When hexagonal HfZrN₂ (P6̄m2) is calculated with DFT-PBEsol (remark: without LO-TO splitting), the ω_max(Γ) is 656 cm⁻¹. When L12 MgAg₃ is calculated with DFT (LDA) (remark: without LO-TO splitting), the ω_max(Γ) is 235 cm⁻¹. When cubic NaLiTa₂O₆ (Fm3̄m) (at 2.5 GPa) is calculated with DFT-PBEsol (remark: without LO-TO splitting), the ω_max(Γ) is 1003 cm⁻¹. When TiGeO4 (F-43m) (at 1.5 GPa) is calculated with DFT-PBEsol (remark: without LO-TO splitting), the ω_max(Γ) is 1057 cm⁻¹. Measurements on unstrained CdSe (wurtzite, P63mc) find a zone-centre TO phonon of 172 cm⁻¹ (single crystal, E1). When CdSe (Fm-3m) (+3.6% uniaxial strain along [111]) is calculated with DFT-PBE (remark: without LO-TO splitting), the ω_max(Γ) is 77 cm⁻¹. We ran DFT-PBEsol on LiRhAl2 (Fm-3m) (+1% biaxial strain in the (001) plane) (remark: without LO-TO splitting) and found that its ω_max(Γ) is 453 cm⁻¹. We ran DFT-PBEsol on an atomically thin sheet of arsenic trisulfide (+1% uniaxial strain in its plane, at right angles to a shortest lattice vector) (remark: without LO-TO splitting) and found that its ω_max(Γ) is 399 cm⁻¹. Experimentally, Si0.5Ge0.5 (diamond-type random alloy, Fd-3m) has a highest zone-centre phonon of 490 cm⁻¹ (film, 300 K, Raman scattering). When hexagonal SiGe (P6̄m2) (-1.6% uniaxial strain along [11-20]) is calculated with PET-OMat-S (machine-learned potential) (remark: without LO-TO splitting), the ω_max(Γ) is 484 cm⁻¹. We ran PBE+D3(BJ) on trigonal In₃GaSe₃S (P3m1) (+1.5% biaxial strain in the (0001) plane) (remark: without LO-TO splitting) and found that its ω_max(Γ) is 265 cm⁻¹. When monoclinic NaAgO₂ (C2/m) (+1.5% shear strain between [010] and [100]) is calculated with vdW-DF-C09 (remark: without LO-TO splitting), the ω_max(Γ) is 558 cm⁻¹. In experiments on SnO2 (P42/mnm), the highest zone-centre phonon is 776 cm⁻¹ (rutile, B2g Raman). When rutile tin dioxide (P4₂/mnm) is calculated with MACE-MPA-0+D3(BJ) (machine-learned potential) (remark: without LO-TO splitting), the ω_max(Γ) is 727 cm⁻¹. We ran DFT-PBEsol on CsRbO (F-43m) (remark: without LO-TO splitting) and found that its ω_max(Γ) is 155 cm⁻¹. We ran PET-OMAD-S (machine-learned potential) on rhombohedral KO₃Br (R3m) (remark: without LO-TO splitting) and found that its ω_max(Γ) is 766 cm⁻¹. When hexagonal SnMoS₄ (P6̄m2) (+2% biaxial strain in the (0001) plane, other dimensions held) is calculated with DFT (LDA) (remark: without LO-TO splitting), the ω_max(Γ) is 416 cm⁻¹. We ran optB88-vdW on 1T-hafnium diselenide (remark: without LO-TO splitting) and found that its ω_max(Γ) is 209 cm⁻¹. When tetragonal ZrCuPb₂ (P4/nmm) is calculated with PET-OMat-S (machine-learned potential) (remark: without LO-TO splitting), the ω_max(Γ) is 156 cm⁻¹. We ran DFT-r2SCAN on monoclinic GeSi₃O₈ (C2/m) (remark: without LO-TO splitting) and found that its ω_max(Γ) is 931 cm⁻¹. When B2 WMo is calculated with DFT-PBEsol (remark: without LO-TO splitting), the ω_max(Γ) is 189 cm⁻¹. We ran DFT-r2SCAN on cubic Nb₄GeC₃ (P4̄3m) (remark: without LO-TO splitting) and found that its ω_max(Γ) is 621 cm⁻¹. When orthorhombic SrCaHf₂O₆ (Imm2) is calculated with SevenNet-l3i5+D3(BJ) (machine-learned potential) (remark: without LO-TO splitting), the ω_max(Γ) is 802 cm⁻¹. We ran MACE-MPA-0 (machine-learned potential) on tetragonal HfSiZr₂O₈ (I4̄2m) (remark: without LO-TO splitting) and found that its ω_max(Γ) is 765 cm⁻¹. We ran DFT-PBEsol on tetragonal TaSbO₅ (I4mm) (remark: without LO-TO splitting) and found that its ω_max(Γ) is 992 cm⁻¹. When NiSi2 (Fm-3m) (-2% uniaxial strain along [111]) is calculated with DFT (LDA) (remark: without LO-TO splitting), the ω_max(Γ) is 361 cm⁻¹. We ran PET-OMAD-S (machine-learned potential) on NbW2CN2 (P-6m2) (remark: without LO-TO splitting) and found that its ω_max(Γ) is 694 cm⁻¹. When tetragonal Li₃ScF₂Cl₄ (I4/mmm) is calculated with PET-MAD-S 1.6 (machine-learned potential) (remark: without LO-TO splitting), the ω_max(Γ) is 849 cm⁻¹. When cubic KRbAu₂ (Fm3̄m) (-2.4% biaxial strain in the (001) plane) is calculated with DFT-PBE (remark: without LO-TO splitting), the ω_max(Γ) is 100 cm⁻¹. When tetragonal BaPbSn₂O₆ (P4/mmm) is calculated with MACE-MPA-0 (machine-learned potential) (remark: without LO-TO splitting), the ω_max(Γ) is 664 cm⁻¹. We ran DFT-PBEsol on an atomically thin sheet of InGaSSe (-0.75% biaxial strain in its plane) (remark: without LO-TO splitting) and found that its ω_max(Γ) is 315 cm⁻¹. When Co2NiRh2CuAl6 (Pmm2) is calculated with MACE-MPA-0 (machine-learned potential) (remark: without LO-TO splitting), the ω_max(Γ) is 344 cm⁻¹. Experiment gives unstrained CuInSe2 (I-42d) a highest zone-centre phonon of 212 cm⁻¹ (unpolarised far-infrared reflectivity). We ran DFT-PBEsol on chalcopyrite CuInSe2 (I-42d) (-0.75% biaxial strain in the (001) plane) (remark: without LO-TO splitting) and found that its ω_max(Γ) is 214 cm⁻¹. When K2CoNiO4 (P-3m1) is calculated with SevenNet-0 (machine-learned potential) (remark: without LO-TO splitting), the ω_max(Γ) is 453 cm⁻¹. In the lab, unstrained GaS (β, P63/mmc) shows a highest zone-centre phonon of 360.7 cm⁻¹ (293 K, A1g, Raman-active modes, Raman scattering). We ran PBE+D3(BJ) on hexagonal gallium(II) sulfide (-1.5% biaxial strain in the (0001) plane) (remark: without LO-TO splitting) and found that its ω_max(Γ) is 369 cm⁻¹.